1. TaTiSi2 (No. 65): DFT (PBEsol) E_form -0.45 eV/atom
2. Sc2GaAlO6 (No. 187): DFT (PBE) mean atomic volume 11.0 Å3/atom
3. ZrTaN2 (No. 187), -2.25% strain along [11-20], no Poisson relaxation: PET-MAD-S 1.6 (machine-learned potential) (remark: without LO-TO splitting) highest optical phonon frequency at Γ 712 cm-1
4. B3NPAs (No. 156): PET-MAD-S 1.6 (machine-learned potential) mean atomic volume 10.5 Å3/atom
5. CoAuSi2 (Pmn21): DFT (r2SCAN) density of states N(E) averaged over approximately EF ± 0.2 eV 0.352 states/eV per atom
6. zinc blende silicon carbide, +2.4% strain along [001], no Poisson relaxation: GFN1-xTB (tight binding) (remark: doubtful) hole effective mass (harmonic mean over directions) 0.780 m₀; vs expt.: unstrained SiC (3C, F-43m): hole mass = 0.45 m_e
7. HfVSe2Te2, free-standing 2D crystal: DFT (PBE) a-axis length 3.702 Å, b lattice parameter 6.390 Å, mean nearest-neighbor separation 2.639 Å, height difference Δz between the highest and lowest atoms 3.413 Å
8. VPtSe4 (C2/m), +1.2% biaxial strain in the (100) plane: PBE+D3(BJ) calculated Eg 0.00 eV
9. SmPtSi3 (No. 107), -1% (001) biaxial strain: DFT (PBE) mean atomic volume 17.8 Å3/atom
10. HfNCl (R-3m), +1.6% biaxial strain in the (0001) plane: PBEsol0 calculated Eg 3.92 eV; vs expt.: unstrained HfNCl (β, R-3m): band gap = 3.5 eV (indirect, approximate)
11. ScAl3O6 (No. 8), +1% (100) biaxial strain: CHGNet 0.3.0+D3(BJ) (machine-learned potential) mean atomic volume 9.8 Å3/atom
12. SbFeO2F2 (No. 15): SevenNet-0 (machine-learned potential) mean atomic volume 13.8 Å3/atom; vs expt.: volume = 13.15 Å³/atom (293 K, diffraction)
13. ScMoC2 (No. 194): PET-OMat-S (machine-learned potential) (remark: without LO-TO splitting) highest optical phonon frequency at Γ 645 cm-1
14. Ca2Cd2AlAs (No. 174): PET-OMat-S (machine-learned potential) (remark: without LO-TO splitting) highest optical phonon frequency at Γ 261 cm-1
15. ReO3-type tungsten trioxide, +1% biaxial strain in (001), no Poisson relaxation: DFT (r2SCAN) (remark: doubtful) hole effective mass (harmonic mean over directions) 1.688 m₀
16. SrAlSnH (No. 156): DFT (PBEsol) single-crystal elastic constant C13 20.42 GPa, single-crystal elastic constant C33 50.68 GPa, single-crystal elastic constant C44 33.43 GPa, polycrystalline Poisson's ratio ν (Hill average) 0.197, longitudinal sound velocity vl (polycrystalline) 4.445 km/s, polycrystalline transverse sound velocity 2.730 km/s
17. Pb2ZrSnO6 (R3m): DFT (r2SCAN) (remark: doubtful: it includes the strain energy of another functional's geometry) relative energy E_rel (reference: Pmm2 structure) -23.24 meV per atom
18. CSiO4 (No. 164): BLYP (remark: doubtful: it includes the strain energy of another functional's geometry) E_form -1.22 eV/atom
19. Ga4AlP5 (No. 44), -1.5% (010) biaxial strain: GFN1-xTB (tight binding) energy difference ΔE with respect to the unstrained lattice 4.565 meV per atom, mean in-plane stress (negative in compression) -2.227 GPa
20. HfSn3Se8, free-standing 2D crystal, -2% in-plane biaxial strain: DFT (PBEsol) energy difference ΔE with respect to the unstrained lattice 8.611 meV per atom, average in-plane stress (tensile positive) -1.694 N/m
21. CoBN2 (No. 187): rVV10 mean atomic volume 11.3 Å3/atom
22. Ru2NbCN2 (No. 6), same cell size and shape as Ta2NbCN2: DFT (PBEsol) mean nearest-neighbor separation 1.973 Å, avg. 1NN shell distance (Ru site) 2.144 Å
23. Li2Mn3SbO8 (No. 12): rSCAN magnetization M 0.29 μB per atom
24. Ti4NbN5 (No. 166), +1.5% uniaxial deformation along [0001]: SevenNet-0 (machine-learned potential) mean atomic volume 9.9 Å3/atom